Calculations on VLa2Te4 in Pbam with r2SCAN+rVV10 yield a highest magnetic moment on any atom of 2.58 μB, a magnetization of 0.00 T and an energy of the lowest non-ferromagnetic order relative to the ferromagnetic state of -6 meV per magnetic atom.

With r2SCAN meta-GGA, we obtain for NaFeAlH6 in F-43m a ΔEf of 0.01 eV/atom.

With a learned potential, on a structure that the potential relaxed and DFT didn't, we obtain for Fe9La5O21 in P21 a volume after relaxation with a machine-learning interatomic potential instead of DFT of 14.89 Å3/atom, a MLIP formation energy (MLIP-relaxed structure, no DFT relaxation) of -2.412 eV/atom and a ΔE_MLIP vs. competing phases (MLIP-relaxed, not DFT-relaxed) of 142 meV/atom.

With r2SCAN+U, we obtain for VTi15O24 in P1 a ΔEf of -3.11 eV/atom.

With r2SCAN meta-GGA, we obtain for BaCO3 in Cmcm a ΔEf of -2.37 eV/atom. In the lab, BaCO3 (Pnma) shows a formation enthalpy of -1218.8 kJ/mol (298 K).

Calculations on Al4Be15O21 in P31m with G0W0 with the Bethe-Salpeter equation (from r2SCAN) yield a calculated G0W0+BSE optical gap of 9.86 eV and a calculated exciton binding energy included in the optical gap of 0.75 eV.

Calculations on FeRbO2 in Pna21 with r2SCAN+U yield a crystallographic density Dx of 4.17 g/cm3 and a formation energy ΔEcp relative to the most competing phases of 7 meV/atom.

With r2SCAN meta-GGA, we obtain for TaCuBa2Te5 in P1 an average volume per atom of 37.5 Å3/atom.

With r2SCAN meta-GGA, we obtain for GaFe2Y6 in Immm an elastic shear modulus of 29 GPa and a Young's modulus E of 74 GPa.

Calculations on RhScSrS4 in P21/m with r2SCAN meta-GGA yield a ΔEf of -1.69 eV/atom.

With a learned potential, on a structure that the potential relaxed and DFT didn't, we obtain for Mg4H2Si2O9 in Imm2 a volume after relaxation with a machine-learning interatomic potential instead of DFT of 13.55 Å3/atom, a MLIP formation energy (MLIP-relaxed structure, no DFT relaxation) of -2.802 eV/atom and a ΔE_MLIP vs. competing phases (MLIP-relaxed, not DFT-relaxed) of 72 meV/atom.

With r2SCAN meta-GGA, we obtain for GaYBaTe4 in Pnma an average volume per atom of 40.4 Å3/atom.

With r2SCAN meta-GGA, we obtain for CuYBaO3 in C2/m a crystallographic density Dx of 5.55 g/cm3, a formation energy ΔEcp relative to the most competing phases of 79 meV/atom and a cohesion energy of 5.73 eV/atom.

Calculations on NiW2O7 in C2/c with r2SCAN+U+rVV10 yield a ΔEf of -2.02 eV/atom.

Calculations on CrRuO5 in P21/c with r2SCAN+rVV10 yield a highest magnetic moment on any atom of 0.89 μB, a magnetization of 0.00 T and an absolute spin polarisation at the Fermi level of 0.00 %.

Calculations on PbCd5O2(OH)6F4 in P1 with G0W0@HSE06 yield a minimum direct G0W0 band gap (HSE06 starting point) of 3.53 eV and an Eg^dir − Eg (HSE06+G0W0) of 0.10 eV.

Calculations on Ta13Ge2 in P42/m (no spin) with r2SCAN meta-GGA yield a ΔEf of -0.13 eV/atom.

With r2SCAN with spin-orbit coupling, self-consistent, we obtain for ε-Fe3Ge a self-consistent r2SCAN magnetocrystalline anisotropy constant K of -1.07 MJ/m³ and a MAE per magnetic atom (r2SCAN, self-consistent) of -0.110 meV.

With r2SCAN meta-GGA, we obtain for AlTiY2 in P1 (remark: the magnetic order is undecided) a highest magnetic moment on any atom of 1.01 μB, a magnetization of 0.00 T and an absolute spin polarisation at the Fermi level of 2 %.

Calculations on ZrFe2S7 in Pmn21 with r2SCAN+rVV10 yield a ΔEf of -0.71 eV/atom.

With r2SCAN+rVV10, we obtain for AgMgAc3As4(11-20) in R3m an E_surf of 1.14 J/m2.

Calculations on Sc2Te3(001) in Fddd with r2SCAN meta-GGA yield an E_vac − E_VBM of 5.21 eV.

Calculations on V4N5(001) in I4/m with r2SCAN meta-GGA yield an E_surf of 1.00 J/m2.

With r2SCAN meta-GGA, we obtain for MgS in P42/mnm an average volume per atom of 23.6 Å3/atom. In experiments on MgS (Fm-3m), the volume is 17.61 Å³/atom (diffraction).